CdCuKS₂ in No. 67 | DFT-LDA | volume per atom: 21.7 Å³/atom
chalcopyrite BeGeAs₂ | PET-OMat-S+D3(BJ) (machine-learned potential) | volume per atom: 19.5 Å³/atom
YNaS₂ in No. 164 | DFT-LDA | volume per atom: 21.7 Å³/atom; vs experiment: YNaS2 (R-3m): volume = 22.49 Å³/atom (302 K, diffraction)
Zn₃S₂Se in No. 186 | r2SCAN+D3(BJ)-ATM | volume per atom: 20.4 Å³/atom
Zn₃CaSeTe₃ in No. 160, at 2 GPa | DFT-LDA | volume per atom: 27.8 Å³/atom
TiZr₂Cu₃N₆ in No. 12 | DFT (PBEsol) | volume per atom: 10.7 Å³/atom
V₂TaSiC₄ in No. 156, at 4.5 GPa | PET-OMat-S (machine-learned potential) | volume per atom: 11.7 Å³/atom
NiIrCoAl in No. 47 | SevenNet-0 (machine-learned potential) (remark: doubtful: it relaxed to a cell whose proportions differ from the given one's by over 8%) | volume per atom: 12.5 Å³/atom
PdLaTe in No. 187 | rev-vdW-DF2 | volume per atom: 25.8 Å³/atom
RhMnHf₂ in No. 123, -1.6% uniaxial strain along [110] | HSE06 hybrid DFT | volume per atom: 16.2 Å³/atom
ScK₂SbTe₃S in No. 6 | r2SCAN meta-GGA | volume per atom: 32.1 Å³/atom
AlMo in No. 63 | HSE06 hybrid DFT | volume per atom: 15.0 Å³/atom
GaAgCa₂ in No. 123 | DFT (PBEsol) | volume per atom: 23.8 Å³/atom
GaLaSeS in No. 6 | HSE06 hybrid DFT | volume per atom: 23.7 Å³/atom
CuO in No. 131 | DFT (PBEsol) | volume per atom: 10.7 Å³/atom; vs experiment: CuO (C2/c): volume = 10.13 Å³/atom (diffraction)
La2NiZnC in P4/mmm | PET-OMat-S (machine-learned potential) | volume per atom: 21.2 Å³/atom
Zr₂La₂O₅Te₂ in No. 139, at 12 GPa | HSE06 hybrid DFT | volume per atom: 18.3 Å³/atom
Be2CdZn2S5 in R3m, at 4 GPa | DFT (PBEsol) | volume per atom: 17.3 Å³/atom
Ru₂MnTa in No. 123 | DFT (PBEsol) | volume per atom: 14.3 Å³/atom
ordered Hf₂Ge₀.₅Si₀.₅ in No. 97 | r2SCAN meta-GGA | volume per atom: 18.9 Å³/atom
Al₂InP₂Sb in No. 119, at 8 GPa | DFT-LDA | volume per atom: 22.0 Å³/atom
Sb₂S₂Se in No. 166, -0.75% biaxial strain in the (0001) plane | r2SCAN+D3(BJ) | volume per atom: 25.0 Å³/atom
GaIn₅P₅As in No. 156, +1% biaxial strain in the (11-20) plane | r2SCAN+SOC | volume per atom: 25.6 Å³/atom
Ag₂Ni₃Y in No. 191 | DFT (PBEsol) | volume per atom: 15.5 Å³/atom